1. rhombohedral NaAsF6 (No. 148): hybrid DFT (HSE06) enthalpy of formation -2.51 eV per atom
2. tetragonal CaPt3As (No. 129): DFT (r2SCAN) enthalpy of formation -0.80 eV per atom
3. tetragonal Hf2Si (No. 140): DFT (r2SCAN) enthalpy of formation -0.79 eV per atom; vs experiment: formation enthalpy = -188.3 kJ/mol
4. CsBa2Al2H11 (I4/mmm): DFT (r2SCAN) enthalpy of formation -0.45 eV per atom
5. tetragonal CsHS (No. 99): DFT (r2SCAN) enthalpy of formation -0.92 eV per atom; vs experiment: CsHS (Pm-3m): formation enthalpy = -0.9093 eV/atom
6. rhombohedral SrAg4Sb2 (No. 166): DFT (r2SCAN) enthalpy of formation -0.36 eV per atom
7. hexagonal AuSiP (No. 187): optB86b-vdW enthalpy of formation -0.16 eV per atom
8. stumpflite (PtSb): DFT (r2SCAN) enthalpy of formation -0.43 eV per atom; vs experiment: formation enthalpy = -105 kJ/mol (298.15 K, direct synthesis calorimetry)
9. orthorhombic La2GaAl2Sn (No. 44): DFT (r2SCAN) enthalpy of formation -0.71 eV per atom
10. rhombohedral HgTa2S4 (No. 166): DFT (r2SCAN) enthalpy of formation -1.02 eV per atom
11. rhombohedral LiF (No. 160): DFT (r2SCAN) enthalpy of formation -3.14 eV per atom; vs experiment: LiF (Fm-3m): formation enthalpy = -147.45 kcal/mol (single crystal, 298.15 K)
12. Na6MgCl8 (Fm-3m): DFT (r2SCAN) enthalpy of formation -2.12 eV per atom
13. tetragonal KSbBr2F4 (No. 84): DFT (r2SCAN) enthalpy of formation -2.12 eV per atom
14. tetragonal Y2PSe (No. 141): DFT (r2SCAN) enthalpy of formation -2.03 eV per atom
15. monoclinic NaAcSb2 (No. 11): r2SCAN+rVV10 enthalpy of formation -0.95 eV per atom
16. Sn4Se3Cl2 (P-3m1): r2SCAN+rVV10 enthalpy of formation -0.65 eV per atom